{"formula": "AgBi₂S₃Br", "sg": "P2₁/m", "case": "uniaxial strain ε = -1.2% along [100]", "xc": "hybrid DFT (HSE06)", "calculated min. direct gap [eV]": 1.974}
{"formula": "Ag2ZnSnS4", "sg": "I-42m", "xc": "DFT (r2SCAN)", "calculated min. direct gap [eV]": 0.671}
{"formula": "CdZnTe₂", "sg": "P3m1", "case": "under 1.5 GPa pressure", "xc": "HSE06@PBE", "calculated min. direct gap [eV]": 1.674}
{"formula": "Ca₂PbSnF₈", "sg": "P4mm", "xc": "HSE06@PBE", "calculated min. direct gap [eV]": 4.191}
{"formula": "TiSiC₂", "sg": "P6₃mc", "case": "in the TaSiC₂ lattice", "xc": "DFT (PBE)", "calculated min. direct gap [eV]": 1.059}
{"formula": "Ba₂TiSnO₆", "sg": "P4mm", "xc": "DFT (PBE)", "calculated min. direct gap [eV]": 2.598}
{"formula": "In₂Ga₃As₅", "sg": "R3m", "case": "in the In₂Ga₃P₅ lattice", "measured": "Ga0.6In0.4As (alloy, F-43m): band gap 0.9 eV (polycrystal, direct, n-type, extrapolated to 0 K, optical absorption)", "xc": "PW91", "remark": "doubtful: the gap is so narrow that the bands may be crossed or inverted", "calculated min. direct gap [eV]": 0.128}
{"formula": "MgZn₃O₄", "sg": "P3m1", "measured": "MgZn3O4 (alloy, P63mc): band gap 3.83 eV (film, optical absorption)", "xc": "PW91", "calculated min. direct gap [eV]": 1.253}
{"formula": "α-cristobalite GeO₂", "sg": "P4₁2₁2", "measured": "GeO2 (rutile, P42/mnm): band gap 4.68 eV", "xc": "HSE06@PBE", "calculated min. direct gap [eV]": 5.354}
{"formula": "Sc₂InGaO₆", "sg": "P3̄m1", "xc": "MS2", "calculated min. direct gap [eV]": 2.588}
{"formula": "Pb₂BiTaO₆", "sg": "Amm2", "xc": "DFT (PBEsol)", "calculated min. direct gap [eV]": 1.783}
{"formula": "PbSnI₆", "sg": "R3", "case": "-2.4% uniaxial deformation along [112̄0], cell otherwise fixed", "xc": "r2SCAN+D3(BJ)", "calculated min. direct gap [eV]": 0.980}
{"formula": "Cd₅ZnS₃Se₃", "sg": "P3m1", "xc": "DFT (r2SCAN)", "calculated min. direct gap [eV]": 1.101}
{"formula": "TiSiO4", "sg": "F-43m", "case": "at 3 GPa", "xc": "GW (G0W0@PBE)", "calculated min. direct gap [eV]": 7.205}
{"formula": "baddeleyite (ZrO₂)", "case": "+0.75% (001) biaxial strain", "measured": "unstrained ZrO2 (monoclinic, P21/c): smallest direct gap 5.3 eV (electron energy loss spectroscopy)", "xc": "DFT (PBE)", "calculated min. direct gap [eV]": 3.636}
{"formula": "Sc3InAl2N6", "sg": "Cm", "case": "-1.5% biaxial strain in the (001) plane", "xc": "DFT-LDA", "calculated min. direct gap [eV]": 1.119}
{"formula": "InAlP₂", "sg": "P3m1", "case": "in the GaAlP₂ lattice", "measured": "In0.5Al0.5P (zincblende random alloy, F-43m): smallest direct gap 2.6 eV (film, low-temperature optical absorption)", "xc": "GLLB-SC", "calculated min. direct gap [eV]": 3.018}
{"formula": "InAlSb₂", "sg": "P4̄m2", "case": "uniaxial strain ε = +0.8% along [001]", "xc": "GW (G0W0@LDA)", "calculated min. direct gap [eV]": 1.015}
{"formula": "SiC₇", "sg": "P4̄3m", "case": "-1% (001) biaxial strain", "xc": "DFT (PBEsol)", "calculated min. direct gap [eV]": 2.636}
{"formula": "gamma-GaSe", "sg": "R3m", "measured": "band gap 2.0 eV", "xc": "GW (G0W0@PBEsol)", "calculated min. direct gap [eV]": 1.683}
{"formula": "Ca₂SiO₄", "sg": "P6₃mc", "xc": "HSE06@PBE", "calculated min. direct gap [eV]": 4.897}
{"formula": "Sr₂PtTeO₆", "sg": "I4/m", "xc": "hybrid DFT (HSE06)", "calculated min. direct gap [eV]": 0.546}
{"formula": "Cd₂SSe", "sg": "R3̄m", "xc": "MS2", "remark": "doubtful: the gap is so narrow that the bands may be crossed or inverted", "calculated min. direct gap [eV]": 0.227}
{"formula": "Y₂InGaO₆", "sg": "R3", "xc": "DFT (PBE)", "calculated min. direct gap [eV]": 3.090}